{"compound": "YBCO (YBa2Cu3O7)", "method": "MACE-MPA-0 (machine-learned potential)", "cell volume per atom [Å3/atom]": 13.8, "observed": "volume = 13.25 Å³/atom (diffraction)"}
{"compound": "Bi2RuAlO6", "space_group": "C2/m", "system": "3 GPa", "method": "MACE-MPA-0 (machine-learned potential)", "cell volume per atom [Å3/atom]": 12.0}